First-principles data

| crystal | symmetry | case | functional | remark | volume per atom [Å^3/atom] | lab value |
|---|---|---|---|---|---|---|
| trigonal WHfZrO6 (tungsten hafnium zirconium oxide) | P312 | - | GGA-PBEsol | - | 11.7 | - |
| rhombohedral CaCdO2 (calcium cadmium oxide) | R-3m | - | r²SCAN | - | 13.5 | - |
| tetragonal Ge5C | I-4m2 | - | GGA-PBEsol | - | 18.8 | - |
| Ba4SrO5 | I4/m | - | GGA-PBEsol | - | 19.9 | - |
| rhombohedral SrLa2TiO6 (strontium lanthanum titanium oxide) | R-3 | - | r2SCAN+rVV10 | - | 14.5 | - |
| tetragonal K2CrH5 (potassium chromium hydride) | P4/mmm | - | GGA-PBEsol | not the ground state | 15.6 | - |
| AgHg2GaTe4 | I-42m | +2.4% biaxial strain in the (001) plane | HSEsol | - | 32.2 | - |
| chalcopyrite ZnSnN2 | I-42d | +1% biaxial strain in the (001) plane | AM05 | - | 13.7 | - |
| fluorite-type SrCl2 | - | - | MS0 | - | 28.9 | volume = 28.30 Å³/atom (diffraction) |
| LaCuGa2Al | I-4m2 | - | PET-OMat-S (machine-learned potential) | - | 19.4 | - |
| δ-Al3Ni2 | P-3m1 | - | mBEEF | - | 13.4 | - |
| rhombohedral GaP3 (gallium phosphide) | R-3m | - | r²SCAN | - | 17.8 | - |
| tetragonal Li3UO4 (lithium uranium oxide) | I4/mmm | +1% uniaxial strain along [100] | r²SCAN | - | 10.5 | - |
| K2GaScO4 | P2/m | - | DFT-LDA | - | 12.4 | - |
| rhombohedral Ga5N2As3 | R3m | - | HSE | - | 18.0 | - |
| cubic Fr2NaInF6 (francium sodium indium fluoride) | Fm-3m | - | r2SCAN+D4+SOC | - | 18.1 | - |
| MgCd4SeS4 | I-4 | - | GGA-PBEsol | - | 24.9 | - |
| rhombohedral Sn7S5SeTe | R3m | - | HSE | - | 26.6 | - |
| GePb2Si2C4Sn | P1 | -1% uniaxial strain along [001] | r²SCAN | - | 16.1 | - |
| tetragonal YZrTaO6 (yttrium zirconium tantalum oxide) | P4_2nm | - | r2SCAN+rVV10 | - | 13.0 | - |
| tetragonal Ga4BAs5 | I-4m2 | - | BLYP+D3(BJ) | - | 21.3 | - |
| tetragonal LaAu2GeSi | I4mm | - | r²SCAN | - | 20.3 | - |
| CdZn2S3 | I-4m2 | - | GGA-PBEsol | - | 21.0 | - |
| Cd3ZnSe3Te | Pm | -1.6% biaxial strain in the (010) plane | r²SCAN | - | 28.3 | - |
| CaNiIn2 | Cmcm | - | HSE | - | 21.4 | - |
| TiRu7 | Fmm2 | - | GFN1-xTB (tight binding) | - | 14.2 | - |
| hexagonal Hf2TlN (hafnium thallium nitride) | P6_3/mmc | - | r2SCAN+SOC | - | 16.9 | - |
| hexagonal Sr2Ag8ZnHg intermetallic | P-6m2 | - | optB88-vdW | - | 22.3 | - |
| rhombohedral RbLi2YCl6 (rubidium lithium yttrium chloride) | R-3 | - | SG4 | - | 28.9 | - |
| rock-salt YSb | Fm-3m | - | vdW-DF-C09 | - | 28.7 | volume = 29.28 Å³/atom (diffraction) |
| Zr4Fe2Pd2Bi3Sb | C2 | - | PET-OMat-S (machine-learned potential) | - | 21.2 | - |
| monoclinic La6BiPSe4 | C2/m | - | PET-OMat-S (machine-learned potential) | - | 29.7 | - |